Computed values

Compound	Space group	Theory	Remark	Result	measured
scheelite-type lead molybdenum oxide	-	HSE	-	calculated direct band gap 3.76 eV	-
Ruddlesden–Popper Na2La2Ti3O10	-	HSE	-	calculated direct band gap 3.82 eV	band gap = 3.5 eV (powder)
chalcopyrite AgInSe2	I-42d	HSE	-	calculated direct band gap 0.93 eV	band gap = 1.24 eV (chalcopyrite, 300 K)
ordered PbTe0.5Se0.5	#166	HSE	-	calculated direct band gap 0.94 eV	PbTe0.5Se0.5 (alloy, Fm-3m): band gap = 0.3 eV (300 K, optical gap)
Na2Pb2S3	#199	r²SCAN	-	calculated direct band gap 1.78 eV	-
Li2PdCl6	#162	HSE	-	calculated direct band gap 2.91 eV	-
Li3LaBi2	#164	HSE	-	calculated direct band gap 1.08 eV	-
Ba4Sb2Te	#122	HSE	-	calculated direct band gap 1.58 eV	-
Ca3Be4Zn2As6	#15	HSE	-	calculated direct band gap 2.24 eV	-
SmZnPO	#129	HSE	4f levels left out	calculated direct band gap 1.65 eV	-
ordered ZnPSe0.5S2.5	#12	HSE06+D3	-	calculated direct band gap 3.23 eV; theoretical density 3.68 g/cc; energy above the convex hull of competing phases 5 meV per atom	-
AgAlP2S6	#5	HSE	-	calculated direct band gap 3.09 eV	-
Cu2HfTe3	#12	HSE	-	calculated direct band gap 0.72 eV	-
Sr3H2(BH4)2F2	#12	r2SCANh	-	calculated direct band gap 4.26 eV; theoretical density 2.96 g/cc	-
La2Ti2O7	Cmc21	HSE	-	calculated direct band gap 4.61 eV	La2Ti2O7 (monoclinic perovskite, P21): band gap = 3.8 eV
La3Fe2H15	R3m	HSE	-	calculated direct band gap 2.80 eV	-
alpha-hafnium nitride iodide	-	HSE	-	calculated direct band gap 2.63 eV	-
Sr2YSbO6	#12	HSE	-	calculated direct band gap 5.81 eV	-
Tl2ZnF4	#139	HSE	-	calculated direct band gap 4.79 eV	-
Ca4Bi2O	#139	HSE	-	calculated direct band gap 1.74 eV	-
Li2TeO4	P2	r²SCAN	-	calculated direct band gap 3.25 eV	-
thallous selenite	#164	HSE	-	calculated direct band gap 3.40 eV	-
CoGeTe	#61	r²SCAN	-	calculated direct band gap 0.34 eV; calculated band gap with SOC 0.24 eV	band gap = 0.6 eV (orthorhombic, approximate)
Rb2CaZnH6	#225	HSE	-	calculated direct band gap 3.82 eV	-
monoclinic lithium hexachloroindate	#12	HSE	-	calculated direct band gap 4.92 eV	-
Cu(NH3)Cl	I213	r2SCAN+rVV10	-	calculated direct band gap 3.17 eV	-
gallium(I) iodide	#63	HSE06+D3	-	calculated direct band gap 1.74 eV; theoretical density 5.55 g/cc; energy above the convex hull of competing phases 45 meV per atom	-
MoO3	Ima2	HSE	-	calculated direct band gap 3.22 eV	MoO3 (orthorhombic alpha-MoO3, Pnma): smallest direct gap = 3.2 eV (nanostructure, diffuse reflectance spectroscopy)
AgMgVO4	#62	r2SCANh	-	calculated direct band gap 3.68 eV; theoretical density 4.92 g/cc	-
MgSb2Se4	#227	HSE	-	calculated direct band gap 1.83 eV	-
LuAuSn	F-43m	HSE	-	calculated direct band gap 1.47 eV	-
Cs3IrF6	#12	HSE	-	calculated direct band gap 4.74 eV	-